Simulation summary

Crystal  Symmetry  Case  Functional  Remark  Result  experimental value
tetragonal Ti2Ru3In  P4/mmm  -  PET-MAD-S 1.6 (machine-learned potential)  -  formation energy -0.61 eV/atom  -
cubic cadmium selenide  F-43m  +2.4% biaxial strain in the (110) plane  Stillinger-Weber (force field)  -  energy relative to the unstrained cell 10.56 meV/atom; mean in-plane stress, positive in tension 2.488 GPa  -
IrCu3  I4/mmm  -  r2SCAN meta-GGA  -  resistivity times mean free path, ρλ (in the basal plane) 12.04 10⁻¹⁶ Ω m²; resistivity times mean free path, ρλ (along c) 23.67 10⁻¹⁶ Ω m²  -
cubic AgNi  Pm-3m  -  WC  -  net magnetic moment 0.09 μB/atom  -
rhombohedral Ba3GeS2O3  R3m  -  r2SCAN meta-GGA  -  theoretical band gap 3.30 eV  -
Mg2PtAg  P4/mmm  -  GGA-PBEsol  -  resistivity times mean free path, ρλ (mean over directions) 10.16 10⁻¹⁶ Ω m²; resistivity times mean free path, ρλ (in the basal plane) 10.70 10⁻¹⁶ Ω m²; resistivity times mean free path, ρλ (along c) 9.222 10⁻¹⁶ Ω m²; Poisson's ratio (Hill average) 0.352; longitudinal speed of sound in a polycrystal 3.871 km/s; transverse speed of sound in a polycrystal 1.848 km/s  -
monoclinic CGeSi4  Cm  -  GGA-PBEsol  -  transverse speed of sound in a polycrystal 4.673 km/s; elastic Debye temperature 604.0 K  -
tetragonal Ca2CuN2  I4/mmm  -  GGA-PBEsol  without LO-TO splitting  highest zone-center phonon frequency 674 cm-1  -
L12 Mg3In  Pm-3m  -  HSE06 hybrid DFT  -  lowest optical phonon at the zone centre (negative if imaginary) 127.2 cm⁻¹  -
cubic Ni3PdSi8  Pm-3m  -  OFR2  -  density of states within about 0.4 eV of the Fermi level 0.279 states/eV per atom; energy of mixing from NiSi2 and PdSi2 in the Fm-3m structure 15.36 meV/atom  -
cubic Zr6CuAg  Pm-3  -  MACE-MPA-0 (machine-learned potential)  -  longitudinal speed of sound in a polycrystal 4.751 km/s; transverse speed of sound in a polycrystal 2.273 km/s; elastic Debye temperature 278.5 K  -
wolframite-type magnesium molybdate  P2/c  -  r²SCAN+D3(BJ)  -  static dielectric constant 14.2  MgMoO4 (C2/m): static permittivity = 7 (polycrystal, microwave measurement)
RbScZnBr3Cl3  P1  -  LDA+U  doubtful: it includes the strain energy of another functional's geometry  energy of mixing from RbScZnBr6 and RbScZnCl6 in the P312 structure 0.151 meV/atom  -
trigonal Ga2AlP2As  P-3m1  at 4.5 GPa  MACE-MPA-0 (machine-learned potential)  without LO-TO splitting  highest zone-center phonon frequency 259 cm-1  -
tetragonal Au2AgGa  P4/mmm  -  r2SCAN meta-GGA  -  volume 17.4 Å³/atom  -
hexagonal ordered ScSb0.5P0.5  P63/mmc  -  r2SCAN meta-GGA  -  phonon-limited resistivity at 300 K 26.1 μΩ cm  -
monoclinic K2NaH2F  Cm  -  r2SCAN meta-GGA  -  mean electronic relative permittivity 2.423; long-wavelength refractive index (mean over directions) 1.557  -
Ga2Si  C2/m  on the lattice of Ga2Al  GGA-PBEsol  -  theoretical band gap 0.00 eV  -
S  P3221  +1.2% shear strain between [1-100] and [11-20]  HSE06+D3  -  lowest optical phonon at the zone centre (negative if imaginary) 18.34 cm⁻¹  -
orthorhombic AlWN3  Ama2  -  HSE06 hybrid DFT  -  theoretical band gap 2.54 eV  -
orthorhombic Ba2CoIr3As4  C222  -  r2SCAN meta-GGA  -  density of states within about 0.4 eV of the Fermi level 0.496 states/eV per atom; spin polarisation near the Fermi level 11.63 %; highest zone-centre vibration of the computed cell 254.6 cm⁻¹; largest spin moment on one atom 1.109 μB; energy of mixing from BaIr2As2 and BaCo2As2 in the I4/mmm structure -9.076 meV/atom  -
Ni4N  Pm-3m  -  DFT-LDA  -  density of states within about 0.2 eV of the Fermi level 1.711 states/eV per atom; spin polarisation near the Fermi level -35.46 %; largest spin moment on one atom 0.571 μB  -
tetragonal Cs2Na2OIBr  I4mm  -  GGA-PBEsol  -  mean electron effective mass 0.31 m_e  -
trigonal Ti2Os  P-3m1  -  SCAN  doubtful: it includes the strain energy of another functional's geometry  formation energy -0.66 eV/atom  -
rhombohedral tungsten telluride (WTe2)  R3m  -  r²SCAN+rVV10  -  volume 26.0 Å³/atom  -
hexagonal ordered RbCd0.5Zn0.5Sb  P-6m2  -  BEEF-vdW  -  volume 38.4 Å³/atom  -
tetragonal TaPt2Ag  I4/mmm  on the lattice of HfPt2Ag  HSE06 hybrid DFT  -  theoretical band gap 0.00 eV  -
monoclinic BaNa2HfSe3S  Cm  -  r2SCAN meta-GGA  -  hole mass (harmonic mean over directions) 0.985 m_e; shear modulus (Hill average) 11.00 GPa; Young's modulus (Hill average) 28.65 GPa; Poisson's ratio (Hill average) 0.302; longitudinal speed of sound in a polycrystal 2.878 km/s  -
tetragonal NaTbO2  I41/amd  +0.5% biaxial strain in the (001) plane  HISS  -  largest spin moment on one atom 5.907 μB; energy relative to the unstrained cell 0.512 meV/atom; mean in-plane stress, positive in tension 1.209 GPa  -
orthorhombic RhIn2  Cmc21  +1.5% uniaxial strain along [001]  r2SCAN meta-GGA  -  lattice constant a 3.033 Å; lattice constant b 12.98 Å; lattice constant c 6.759 Å; density 8.304 g/cm³; mean distance to the nearest neighbour 2.675 Å; shortest distance from In to its first shell of neighbours 2.661 Å  -
cubic YGaF6  Fm-3m  -  PET-MAD-S 1.6 (machine-learned potential)  -  lowest optical phonon at the zone centre (negative if imaginary) -42.84 cm⁻¹  -
tetragonal Si7C  P-4m2  at 5 GPa  GGA-PBEsol  -  density of states within about 0.2 eV of the Fermi level 0.069 states/eV per atom  -